With BEEF-vdW, we obtain for TaZnIn2 (P4/mmm) an electronic DOS in a window of about ±0.2 eV centered on the Fermi energy of 0.679 states/eV per atom and an average Fermi velocity of 4.821 10⁵ m/s.
When CuLaO3 (P4/mmm) is measured, the volume is 11.59 Å³/atom (diffraction). Calculations on cubic perovskite CuLaO3 with DFT-PBEsol yield a cell volume per atom of 11.2 Å^3/atom.
With DFT (LDA), we obtain for MoSe4Ta2Te2 (#156) (biaxially strained by +4.5% in the (0001) plane, cell otherwise fixed) an electronic DOS in a window of about ±0.2 eV centered on the Fermi energy of 0.679 states/eV per atom.
With hybrid DFT (HSE06), we obtain for Sn2SiGeO8 (I-4m2) a cell volume per atom of 10.9 Å^3/atom.
Calculations on Cl3CuLi2 (#139) with MACE-MPA-0 (machine-learned potential) (remark: without LO-TO splitting) yield a highest phonon wavenumber at q = 0 (without LO–TO splitting) of 236 cm-1.
Calculations on Ti2V2C3 (R3m) (+2% biaxial strain in the (0001) plane) with LAK yield an electronic DOS in a window of about ±0.2 eV centered on the Fermi energy of 0.366 states/eV per atom.
Calculations on Na3SbTe4 (Cmmm) with DFT (r2SCAN) yield a formation energy from the elements of -0.59 eV atom⁻¹.
Experimentally, Si (Fd-3m) has a volume of 20.02 Å³/atom (diffraction). Calculations on open-framework Si (Si24) (Cmcm) with Stillinger-Weber (force field) yield a cell volume per atom of 22.1 Å^3/atom.
Measurements on Nb2Se3 (P21/m) find a volume of 20.02 Å³/atom (diffraction). With DFT-PBEsol, we obtain for Nb2Se3 (#11) a cell volume per atom of 19.5 Å^3/atom.
With DFT (r2SCAN), we obtain for Cu2CdSnSTe3 (Cm) a cell volume per atom of 27.8 Å^3/atom.
Experimentally, unstrained BCr2 (I4/mcm) has a volume of 9.67 Å³/atom (diffraction). With MS-PBEl, we obtain for tetragonal BCr2 ((001) in-plane biaxial strain of -2%) a cell volume per atom of 9.0 Å^3/atom.
With PET-OMAD-S (machine-learned potential), we obtain for InYZn (#12) a VRH shear modulus G of 43.59 GPa, a Hill-averaged Young's modulus of 107.9 GPa, a VRH Poisson's ratio of 0.238, an aggregate compressional wave velocity V_P of 4.299 km s⁻¹, a polycrystalline shear wave velocity of 2.521 km s⁻¹ and a Debye temperature Θ_D from the average sound velocity of 298.2 K.
With rSCAN, we obtain for BaFLuTe2 (#123) a calculated bandgap energy of 1.17 eV.
With revPBE0, we obtain for ordered Cd0.25Zn0.75S0.75Se0.25 (#25) a calculated bandgap energy of 3.33 eV.
With OFR2, we obtain for BCNi2 (#9) (remark: doubtful: it includes the strain energy of another functional's geometry) a ΔE relative to the Amm2 configuration of 23.15 meV per atom.
Calculations on ordered Ba0.5Ca0.5TiO3 (#38) with DFT (r2SCAN) yield a hole effective mass m_h* harmonically averaged over directions of 1.309 m_0.